Simulation summary

[PBEsol] orthorhombic La₅Si₂Te (space group Fmmm, #69): lattice constant a = 11.27 Å, lattice constant b = 11.27 Å, lattice constant c = 14.21 Å
[HSE06] hexagonal Rh₃Ru(10-10) (space group P6₃/mmc, #194), thickness t = 9.3 Å: calculated band gap = 0.00 eV
[mBEEF] trigonal Y₂CaTe₃ (space group P-3m1, #164): density of states within about 0.4 eV of the Fermi level = 0.369 states/eV per atom
[PBEsol] SrSiAs₂, (110) surface slab, roughly 10 angstroms thick, using the ordered phase's crystallographic axes: electron affinity = 3.19 eV
[HSE06] orthorhombic silver indium selenide(100), thickness t = 3.7 Å: electron affinity = 3.43 eV
[SevenNet-l3i5 (machine-learned potential)] monoclinic CrCoP₂ (space group P2₁/m, #11): formation energy = -0.62 eV/atom
[HSE06] monoclinic ditungsten trinitride (W₂N₃) (space group Cm, #8), Mo_W (site 1 of 3), 1 out of 12 (remark: doubtful: the average over energy may be far from the value at the Fermi level itself, and can even change the other way): density of states within about 0.4 eV of the Fermi level = 0.040 states/eV per atom
[PET-OMat-S (machine-learned potential)] chalcopyrite copper indium telluride: volume = 31.2 Å³/atom; vs lab value: volume 29.33 Å³/atom (diffraction)
[r2SCAN-L] UOTe (space group P4/nmm): largest spin moment on one atom = 2.083 μB; vs lab value: ordered moment 2.7 μB (tetragonal, for U, neutron diffraction)
[PBEsol+D3(BJ)] tetragonal In₂CuAgSe₄ (space group I-42m, #121), Sb_Se, 1 out of 16: calculated gap between filled and empty levels = 0.000 eV
[revTPSS] monoclinic Pt₄S₆TeSe (space group Cm, #8) (remark: doubtful: it includes the strain energy of another functional's geometry): energy of mixing from Pt2S3Se and Pt2S3Te in the Pm structure = 0.750 meV/atom
[PBEsol] cubic SnCuRhTi (space group F-43m, #216) (remark: doubtful: the cell is unstable against strain in DFT): elastic constant C11 = 165.5 GPa, elastic constant C12 = 176.0 GPa, elastic constant C44 = 70.73 GPa
[r2SCAN] CaPb2SnS4 (space group P2/m): volume = 25.4 Å³/atom
[vdW-DF2] Ti3Ir2Ge3 (space group P-62m), neutral Ge vacancy, 24-atom cell (remark: doubtful: the average over energy may be far from the value at the Fermi level itself, and can even change the other way): density of states within about 0.4 eV of the Fermi level = 0.782 states/eV per atom
[BLYP] TaZn2 (space group P63/mmc) (remark: doubtful: the average over energy may be far from the value at the Fermi level itself, and can even change the other way): density of states within about 0.4 eV of the Fermi level = 0.633 states/eV per atom
[PBEsol] tetragonal ZnFe (space group P4/mmm, #123): lattice constant a = 2.526 Å, lattice constant c = 3.765 Å, density = 8.383 g/cm³, mean distance to the nearest neighbour = 2.526 Å, shortest distance between two atoms = 2.526 Å
[EAM (force field)] monoclinic Ni₆PdFe₂ (space group C2/m, #12): volume = 11.6 Å³/atom
[HSE03] ScNi6Ge4 (space group P-6m2), Ga substituting for Ge (9-fold site), 1 in 12: density of states within about 0.4 eV of the Fermi level = 0.382 states/eV per atom
[r2SCAN+D3(BJ)] CsRb4Br5 (space group I4/mmm): volume = 42.1 Å³/atom
[HSE06] Ga2S2Te (space group I41md), Ag substituting for Ga, 1 in 12 (remark: doubtful): calculated widest gap near the Fermi level = 1.332 eV
[PET-OMat-S (machine-learned potential)] Co12CuPd3 (space group P-6m2): formation energy = 0.06 eV/atom
[HISS] orthorhombic molybdenum disilicide (MoSi₂) (space group Pnma, #62): density of states within about 0.4 eV of the Fermi level = 0.044 states/eV per atom
[HSE06] LuPo (space group Fm-3m), (110) surface, 8.7 Å film: work function = 3.49 eV
[rVV10] orthorhombic aluminium oxychloride (AlOCl) (space group Pca2₁, #29), isolated sheet, 2L: electron affinity = 4.17 eV
[PBEsol] monoclinic CaSrBa₂Li₄P₄ (space group C2/m, #12): volume = 22.2 Å³/atom
[r2SCAN] orthorhombic Mo₂Nb₂Zr(001) (space group Cmcm, #63), thickness t = 7.0 Å: surface energy = 2.33 J/m2
[r2SCAN] hexagonal AlMgB₄ (space group P6/mmm, #191), Tl_Al, 1 out of 4: density of states within about 0.4 eV of the Fermi level = 0.129 states/eV per atom
[r2SCAN] triclinic Cu₂Au₂Cs₄TeSe₂S (space group P1, #1): mean electron effective mass = 0.38 m_e
[r2SCAN+SOC] tetragonal Al₂CuPd (space group P4/mmm, #123), v_Al (q = 0), supercell of 32 atoms: density of states within about 0.4 eV of the Fermi level = 0.241 states/eV per atom
[vdW-DF2] monoclinic pentavanadium octasulfide (V₅S₈) (space group C2/m, #12), Ta_V (site 2 of 3), 1 out of 10 (remark: doubtful: the cells may be in different spin or electronic states, so their differences needn't come from the stated change): net spin moment of the cell = 14.94 μB
[SevenNet-l3i5 (machine-learned potential)] YIn5O9 (space group Cm): volume = 13.0 Å³/atom
[HSE06] RbCaH6N3 (space group C2/c), neutral H vacancy (site 2 of 3), 44-atom cell, from the pure elements (remark: doubtful: it includes the strain energy of another functional's geometry): formation energy = 2.30 eV